First-principles data

When LiCd2AlS4 in I-42m is calculated with PET-OMat-S+D3(BJ) (machine-learned potential), the Hill shear modulus is 19.03 GPa, the polycrystalline Young's modulus (Hill) is 50.94 GPa, the elastic stiffness constant C11 is 69.85 GPa, the elastic stiffness constant C12 is 41.89 GPa, the elastic stiffness constant C13 is 45.86 GPa and the elastic stiffness constant C33 is 65.33 GPa.
We ran DFT (PBEsol) on tetragonal CsBe4As3 in P4/mmm (remark: without LO-TO splitting) and found that its highest-frequency Γ mode without LO–TO splitting is 549 cm⁻¹.
When orthorhombic Rb2PdF2Br2 in Pmm2 is calculated with r2SCAN meta-GGA (remark: without LO-TO splitting), the highest-frequency Γ mode without LO–TO splitting is 426 cm⁻¹.
We ran r2SCAN meta-GGA on BaCuP in P-6m2 and found that its bulk modulus B is 63 GPa.
We ran HSE06 hybrid DFT on rhombohedral Pb4CdSTe4 in R-3m (+3% uniaxial strain along [1-100]) and found that its computed smallest direct gap is 1.066 eV, its strain energy is 3.337 meV/atom and its uniaxial tensile stress (negative in compression) is 1.063 GPa.
We ran DFT-LDA on monoclinic VIr in P2_1/m (remark: doubtful) and found that its formation energy per atom is -0.48 eV/atom.
We ran HSE06 hybrid DFT on tetragonal Ag4Co in I4/m and found that its formation energy per atom is 0.12 eV/atom.
When rhombohedral Mg3ZnSeTe3 in R3m is calculated with PET-OMAD-S (machine-learned potential), the bulk modulus B is 40 GPa.
When orthorhombic CsK4Cl5 in Immm is calculated with HSE06 hybrid DFT, the computed smallest direct gap is 6.275 eV.
When orthorhombic CuPSe in Pnma is calculated with PET-OMAD-S (machine-learned potential), the lowest zone-centre optic mode frequency (negative when imaginary) is 40.20 cm⁻¹.
In experiments on Sr2Mn3As2O2 (I4/mmm), the ordered moment is 3.5 μB (for Mn, 4 K, neutron powder diffraction). When tetragonal Sr2Mn3As2O2 in I-4m2 is calculated with DFT (PBEsol), the DOS near EF (about ±0.2 eV) is 0.506 states/eV per atom, the DOS spin polarization near EF is -27.07 % and the largest local magnetic moment (spin contribution) is 3.561 μB.
We ran HISS+SOC on orthorhombic WMoRu5Ir in Amm2 and found that its computed energy gap is 0.00 eV.
We ran HSE06 hybrid DFT on Cu2SnTe3 in Imm2 (+0.8% biaxial strain in the (001) plane) (remark: doubtful) and found that its computed energy gap is 0.27 eV.
We ran r²SCAN+rVV10 on tetragonal LaCo2GeP in I4mm and found that its DOS near EF (about ±0.2 eV) is 0.505 states/eV per atom, its DOS spin polarization near EF is -2.87 % and its largest local magnetic moment (spin contribution) is 0.903 μB.
We ran r2SCAN meta-GGA on cubic HfNi4Pt in F-43m (remark: without LO-TO splitting) and found that its highest-frequency Γ mode without LO–TO splitting is 387 cm⁻¹.
We ran HSE06 hybrid DFT on Ga2Al3P3Sb2 in R3m and found that its formation energy per atom is -0.42 eV/atom.
We ran DFT (PBEsol) on cubic PtSi2 in Fm-3m (on the lattice of NiSi2) and found that its DOS near EF (about ±0.2 eV) is 0.274 states/eV per atom, its mean carrier speed at the Fermi energy is 5.754 10⁵ m/s, its unscreened plasma energy averaged over polarisation directions is 4.834 eV and its directionally averaged resistivity–mean free path product is 16.78 10⁻¹⁶ Ω m².
When PbBrI in R-3m (-1% biaxial strain in the (0001) plane) is calculated with HSE06+D3 (remark: without LO-TO splitting), the highest-frequency Γ mode without LO–TO splitting is 135 cm⁻¹.
When In2Ga2NAs3 in Cm is calculated with PET-OMAD-S (machine-learned potential) (remark: without LO-TO splitting), the highest-frequency Γ mode without LO–TO splitting is 543 cm⁻¹.
When rhombohedral La3Au3BiSbPH3 in R3 is calculated with r²SCAN+D3(BJ)-ATM+SOC, the me* is 0.33 m₀.
When trigonal PbGe12Si3 in P3m1 is calculated with PET-OMAD-S (machine-learned potential), the Hill shear modulus is 34.87 GPa, the polycrystalline Young's modulus (Hill) is 88.41 GPa, the elastic stiffness constant C11 is 112.2 GPa, the elastic stiffness constant C12 is 40.99 GPa, the elastic stiffness constant C13 is 34.20 GPa and the elastic stiffness constant C33 is 128.1 GPa.
We ran WC on tetragonal CaIr2SiGe in I4mm and found that its DOS near EF (about ±0.2 eV) is 0.275 states/eV per atom.
We ran DFT-LDA on orthorhombic YCN2F in Cmcm (remark: without LO-TO splitting) and found that its highest-frequency Γ mode without LO–TO splitting is 2132 cm⁻¹.
When tetragonal HfMn3P2 in I4mm is calculated with r2SCAN meta-GGA, the formation energy per atom is -0.74 eV/atom.